DFT results

According to LDA, TiSiGe₂ (P4̄m2) ((2,2) superlattice) has a density of states within about 0.4 eV of the Fermi level of 0.507 states/eV per atom.
At the PBEsol level, W (Im-3m) shows a density of states within about 0.4 eV of the Fermi level of 0.474 states/eV per atom, a Drude plasma energy (mean over directions) of 7.778 eV and a resistivity times mean free path, ρλ (mean over directions) of 7.958 10⁻¹⁶ Ω m². In the lab, W (Im-3m) shows a plasma energy of 6.41 eV (Drude fit by eye to infrared optical constants). In the lab, W (Im-3m) shows a product of resistivity and mean free path of 10.1 10⁻¹⁶ Ω m² (film, by Fuchs' model, Fuchs-Sondheimer fit of resistivity against thickness).
At the PBEsol level, SnPb (P4/mmm) ((1,1) superlattice) (remark: doubtful: the k-mesh, or the interpolation on it, may be too coarse) shows a density of states within about 0.4 eV of the Fermi level of 0.483 states/eV per atom.
According to revTPSS, Hf₃O (P6₃22) has a density of states within about 0.4 eV of the Fermi level of 0.539 states/eV per atom.
At the r2SCAN level, ZrNbCN (R3m) shows a density of states within about 0.4 eV of the Fermi level of 0.308 states/eV per atom.
At the LDA level, MnFeCoNi₂ (Pm) ((1,1) superlattice) shows a density of states within about 0.4 eV of the Fermi level of 1.433 states/eV per atom, a spin polarisation near the Fermi level of -16.12 % and a largest spin moment on one atom of 2.755 μB.
According to PBEsol, CoPdNi (P3m1) has a density of states within about 0.4 eV of the Fermi level of 1.191 states/eV per atom, a spin polarisation near the Fermi level of -65.70 % and a largest spin moment on one atom of 1.859 μB.
According to PBE, SrCa (Pmmm) ((3,3) superlattice) has a density of states within about 0.4 eV of the Fermi level of 1.208 states/eV per atom.
At the PBE level, Be₂YNbSiGe (P3̄m1) ((2,2) superlattice) shows a density of states within about 0.4 eV of the Fermi level of 0.242 states/eV per atom.
At the r2SCAN+rVV10 level, Ni₂AgCuSn₄ (P2/m) shows a density of states within about 0.4 eV of the Fermi level of 0.393 states/eV per atom.
At the PBE level, Hf₂TiCrN₄ (P3̄m1) ((2,2) superlattice) shows a density of states within about 0.4 eV of the Fermi level of 0.391 states/eV per atom, a spin polarisation near the Fermi level of 9.36 % and a largest spin moment on one atom of 2.295 μB.
According to optB86b-vdW, MnCoAs (F-43m) has a density of states within about 0.4 eV of the Fermi level of 0.578 states/eV per atom, a spin polarisation near the Fermi level of 93.65 % and a largest spin moment on one atom of 3.035 μB.
At the r2SCAN level, Ta3Nb3As2P4 (Imm2) (1 + 1 superlattice) shows a density of states within about 0.4 eV of the Fermi level of 0.207 states/eV per atom.
According to r2SCAN, SnPtSSeTe₂ (P3m1) ((2,2) superlattice) has a density of states within about 0.4 eV of the Fermi level of 0.335 states/eV per atom.
According to PBE+SOC, BaP2 (P6/mmm) has a density of states within about 0.4 eV of the Fermi level of 0.447 states/eV per atom.
According to LDA, TaVNb2C2N2 (Pm) (2 + 2 superlattice) has a density of states within about 0.4 eV of the Fermi level of 0.556 states/eV per atom.
According to PBE, TaWSi₂C₄ (I4̄) ((1,1) superlattice) has a density of states within about 0.4 eV of the Fermi level of 0.547 states/eV per atom.
According to rev-vdW-DF2, MnSSe (P2/m) has a density of states within about 0.4 eV of the Fermi level of 0.514 states/eV per atom, a spin polarisation near the Fermi level of -22.05 % and a largest spin moment on one atom of 2.737 μB.
At the SCAN level, Sn₂Si₂CGe₃ (Pmm2) shows a density of states within about 0.4 eV of the Fermi level of 0.100 states/eV per atom.
According to PBE, Pd₂SiGe (P2₁/c) ((2,2) superlattice) has a density of states within about 0.4 eV of the Fermi level of 0.314 states/eV per atom.
At the r2SCAN level, WAs (P6₃mc) shows a density of states within about 0.4 eV of the Fermi level of 0.928 states/eV per atom.
According to LAK, Pd₄SnPbGe₂ (Pm) ((1,1) superlattice) has a density of states within about 0.4 eV of the Fermi level of 0.276 states/eV per atom.
At the LDA level, LaGe₂ (P6/mmm) shows a density of states within about 0.4 eV of the Fermi level of 0.614 states/eV per atom.
According to SCAN, Sn₂SiGe (P2/m) ((1,1) superlattice) has a density of states within about 0.4 eV of the Fermi level of 0.174 states/eV per atom.
According to BLYP, HfZr₃N₄ (Cmmm) has a density of states within about 0.4 eV of the Fermi level of 0.329 states/eV per atom.
According to LDA (VWN), MoVS4 (P-6m2) has a density of states within about 0.4 eV of the Fermi level of 0.405 states/eV per atom and a largest spin moment on one atom of 0.001 μB.
At the LDA level, MoWGe₂Si₂ (Amm2) ((1,1) superlattice) shows a density of states within about 0.4 eV of the Fermi level of 0.186 states/eV per atom.
At the PBE+D3(BJ) level, ZrTiSe₄ (P3̄m1) ((2,2) superlattice) shows a density of states within about 0.4 eV of the Fermi level of 0.274 states/eV per atom.
At the r2SCAN level, TiVSi₂ (Immm) shows a density of states within about 0.4 eV of the Fermi level of 0.579 states/eV per atom.
At the PBEsol level, NbWAlC (P6₃mc) shows a density of states within about 0.4 eV of the Fermi level of 0.418 states/eV per atom.
According to LDA (VWN), Pt₂S₂SeTe (Pm) has a density of states within about 0.4 eV of the Fermi level of 0.252 states/eV per atom.
According to r2SCAN, LiAg₃ (P6₃/mmc) has a density of states within about 0.4 eV of the Fermi level of 0.276 states/eV per atom.